Computed values

Formula & Space group & System & Method & Result & lab value \\
\hline
HfNb₂MoN₄ & #8 & -1.5% uniaxial strain along [001] & PBE & cell volume per atom 11 Å^3/atom & - \\
Mg₂SO & #123 & - & PBEsol & E_form -1.8 eV/atom & - \\
ZrGeO₄ (zirconium germanate) & #119 & at 6 GPa & PET-OMat-S (machine-learned potential) & cell volume per atom 12 Å^3/atom & ZrGeO4 (I41/a) at ambient pressure: volume = 10.41 Å³/atom (diffraction) \\
AsF₅ (arsenic pentafluoride) & #87 & - & PBE+D3(BJ) & elastic stiffness c33 178.8 GPa; elastic stiffness c44 8.02 GPa; Poisson's ratio (Voigt–Reuss–Hill average) 0.238 & - \\